{"formula": "Rb2Ag2GeS4", "sg": "C2/c", "case": "P substituting for S (site 2 of 2), 1 in 16", "xc": "r2SCAN+D3(BJ)-ATM", "theoretical widest gap near the Fermi level [eV]": 1.393, "theoretical gap between filled and empty levels [eV]": 0.748}
{"formula": "C54 Al2Ru", "case": "C dopant on an Al site, 1 in 32", "xc": "hybrid DFT (HSE06)", "theoretical widest gap near the Fermi level [eV]": 0.587, "theoretical gap between filled and empty levels [eV]": 0.000, "measured": "undoped Al2Ru (Fddd): band gap 0.3 eV (polycrystal, 95% dense, Arrhenius fit of resistivity above 500 K)"}
{"formula": "SnHgCs2Te4 (1 0 0)", "sg": "I-42m, #121", "case": "9.0 Å film", "xc": "r2SCAN+D3(BJ)", "surface energy [J/m²]": 0.27}
{"formula": "Cd2Ba (1 1 0)", "sg": "Imma, #74", "case": "11.0 Å film", "xc": "DFT (PBEsol)", "surface energy [J/m²]": 0.66}
{"formula": "Ba2WAlO6", "sg": "Fm-3m", "case": "Ga substituting for Al, 1 in 4", "xc": "MS1", "remark": "doubtful: it includes the strain energy of another functional's geometry", "substitution energy [eV]": 3.10}
{"formula": "Ni2Co7Ir (1 0 0)", "sg": "C2/m, #12", "case": "6.2 Å film", "xc": "PBEsol+SOC", "surface energy [J/m²]": 2.86}
{"formula": "In2Te5", "sg": "C2/m, #12", "xc": "rev-vdW-DF2", "mean electron mass [electron masses]": 0.25}
{"formula": "ordered CdS0.2Se0.2Te0.6 (0 1 0)", "sg": "Cm, #8", "case": "8.9 Å film", "xc": "Stillinger-Weber (force field)", "surface energy [J/m²]": 0.65}
{"formula": "MgY2ScC", "sg": "P4/mmm", "case": "neutral Mg-on-Y antisite, 40-atom cell, from the pure elements", "xc": "r2SCAN-L", "remark": "doubtful: it includes the strain energy of another functional's geometry", "defect formation energy [eV]": 1.17}
{"formula": "Ir3Ca2Si", "sg": "R-3m, #166", "case": "neutral Ir-on-Si antisite defect, 24-atom cell, from the pure elements", "xc": "optB86b-vdW", "remark": "doubtful: it includes the strain energy of another functional's geometry", "defect formation energy [eV]": 1.18}
{"formula": "Ir5V", "sg": "Cmmm, #65", "xc": "r2SCAN+SOC", "remark": "doubtful: it includes the strain energy of another functional's geometry", "energy of formation [eV per atom]": -0.35}
{"formula": "Pt2Co2LaSi", "sg": "Cmmm, #65", "xc": "DFT (r2SCAN)", "net moment [μB per atom]": 0.40}
{"formula": "MnP-type NiSi (0 0 1)", "case": "8.3 Å film", "xc": "DFT (PBEsol)", "surface energy [J/m²]": 2.13}
{"formula": "Zn2LaSrSi2 (11-20)", "sg": "P-3m1, #164", "case": "10.5 Å film", "xc": "r2SCAN+D4", "work function [eV]": 3.41}
{"formula": "TiGeO4 (1 1 0)", "sg": "C2/m, #12", "case": "3.5 Å film", "xc": "hybrid DFT (HSE06)", "surface energy [J/m²]": 0.52}
{"formula": "Cd2HgZn3Se6", "sg": "Cm", "case": "S substituting for Se (next to 1 Cd, 2 Hg and 1 Zn), 1 in 18", "xc": "vdW-DF", "remark": "doubtful: it includes the strain energy of another functional's geometry", "substitution energy [eV]": -0.32}
{"formula": "ZrNb3C3", "sg": "R3m", "case": "(11-20) surface, 4.7 Å film", "xc": "DFT (r2SCAN)", "density of states within about 0.2 eV of the Fermi level [states/eV per atom]": 0.632}
{"formula": "ordered PbS0.2Se0.4Te0.4", "sg": "Immm, #71", "case": "neutral Se-on-Pb antisite defect (next to 2 S and 4 Te), 30-atom cell, from the pure elements", "xc": "rev-vdW-DF2", "remark": "doubtful: it includes the strain energy of another functional's geometry", "defect formation energy [eV]": 1.56}
{"formula": "IrCo2Al3", "sg": "P4/mmm", "xc": "DFT-LDA", "density of states within about 0.4 eV of the Fermi level [states/eV per atom]": 0.399, "largest spin moment on one atom [μB]": 0.000}
{"formula": "Cu2HfSc3 (1 1 0)", "sg": "P4mm, #99", "case": "4.5 Å film", "xc": "DFT (PBEsol)", "density of states within about 0.2 eV of the Fermi level [states/eV per atom]": 1.201, "spin polarisation near the Fermi level [%]": 8.55, "largest spin moment on one atom [μB]": 0.072}
{"formula": "Sr2Pt3PdAl4", "sg": "P-4m2", "case": "neutral Al-on-Pt antisite (4-fold site), 30-atom cell", "xc": "HSEsol", "density of states within about 0.4 eV of the Fermi level [states/eV per atom]": 0.407}
{"formula": "ordered Ba0.5Sr0.125Ca0.375", "sg": "P4/mmm, #123", "case": "neutral Sr-on-Ba antisite defect, 32-atom cell, from the pure elements", "xc": "PET-OMat-S (machine-learned potential)", "defect formation energy [eV]": 0.01}
{"formula": "Hf3SiC (1 1 0)", "sg": "Cmcm, #63", "case": "13.0 Å film", "xc": "BEEF-vdW", "remark": "doubtful: it includes the strain energy of another functional's geometry", "surface energy [J/m²]": 2.55}
{"formula": "RuOs3Ta12", "sg": "I4/mmm, #139", "xc": "DFT (r2SCAN)", "density of states within about 0.4 eV of the Fermi level [states/eV per atom]": 0.454, "energy of mixing from Ta3Ru and Ta3Os in the P4/mmm structure [meV/atom]": -0.988}